{"compound": "Ba₄Ge₃O₁₀", "space_group": "Cmce, no. 64", "method": "r2SCANh", "theoretical band gap E_g [eV]": 5.09}
{"compound": "IrSn₂", "space_group": "Fm-3m, no. 225", "experiment": "band gap = 0 eV (a metal, no gap)", "method": "r2SCAN meta-GGA", "theoretical band gap E_g [eV]": 0.00}
{"compound": "Hf(CN2)2", "space_group": "Pbcn", "method": "HSE06 hybrid DFT", "theoretical band gap E_g [eV]": 4.11}
{"compound": "SrCaO₂", "space_group": "P4/mmm, no. 123", "method": "G0W0 with spin-orbit coupling", "theoretical band gap E_g [eV]": 5.91}
{"compound": "CaAl2Ge2O8", "space_group": "P-3", "method": "HSE06 hybrid DFT", "theoretical band gap E_g [eV]": 5.67}
{"compound": "AgVCl₅", "space_group": "P-1, no. 2", "method": "HSE06 hybrid DFT", "theoretical band gap E_g [eV]": 1.98}
{"compound": "Ag₂SiS₃", "space_group": "Cmc2₁, no. 36", "method": "TASK", "theoretical band gap E_g [eV]": 2.61}
{"compound": "KCl₅", "space_group": "P-1, no. 2", "method": "HSE06 hybrid DFT", "theoretical band gap E_g [eV]": 3.18}
{"compound": "cubic perovskite KPaO₃", "method": "HSE06 hybrid DFT", "theoretical band gap E_g [eV]": 5.02}
{"compound": "Rb₂LiRuH₆", "space_group": "P-3m1, no. 164", "method": "HSE06 hybrid DFT", "theoretical band gap E_g [eV]": 2.39}
{"compound": "TbRhO3", "space_group": "Pnma", "method": "GW (G₀W₀@r2SCAN)", "remark": "4f levels left out", "theoretical band gap E_g [eV]": 2.07}
{"compound": "Rb2AlH4F", "space_group": "P4/mmm", "method": "HSE06 hybrid DFT", "theoretical band gap E_g [eV]": 2.95}
{"compound": "AgSn₂Te₃", "space_group": "P-3m1, no. 164", "method": "r2SCAN meta-GGA", "theoretical band gap E_g [eV]": 0.00}
{"compound": "triclinic CaSi₂O₅", "method": "HSE06 hybrid DFT", "theoretical band gap E_g [eV]": 6.94}
{"compound": "Ba₂SnS₄", "space_group": "P2₁/c, no. 14", "method": "HSE06 hybrid DFT", "theoretical band gap E_g [eV]": 3.02}
{"compound": "IrSbTe", "space_group": "P2₁3, no. 198", "method": "r2SCAN meta-GGA", "theoretical band gap E_g [eV]": 0.92}
{"compound": "Hg₄Se₃S", "space_group": "Pmn2₁, no. 31", "method": "HSE06 hybrid DFT", "theoretical band gap E_g [eV]": 0.00}
{"compound": "AuGa", "space_group": "Pnma, no. 62", "experiment": "band gap = 0 eV (a metal, no gap)", "method": "DFT (PBEsol)", "theoretical band gap E_g [eV]": 0.00}
{"compound": "Li₃Sc₅S₈", "space_group": "R-3m, no. 166", "method": "r2SCAN meta-GGA", "theoretical band gap E_g [eV]": 0.00}
{"compound": "Na₂BaMg(PO₄)₂", "space_group": "P-3, no. 147", "method": "HSE06 hybrid DFT", "theoretical band gap E_g [eV]": 7.09}
{"compound": "beta-Na2S2", "space_group": "P63/mmc", "method": "HSE06 hybrid DFT", "theoretical band gap E_g [eV]": 2.35}
{"compound": "Sn₃Te₂S", "space_group": "P-3m1, no. 164", "method": "HSE06 hybrid DFT", "theoretical band gap E_g [eV]": 0.00}
{"compound": "Sr₂(CN₂)F₂", "space_group": "P-3m1, no. 164", "method": "HSE06 hybrid DFT", "theoretical band gap E_g [eV]": 5.00}
{"compound": "CaY₂BeO₅", "space_group": "Pnma, no. 62", "method": "HSE06 hybrid DFT", "theoretical band gap E_g [eV]": 4.78}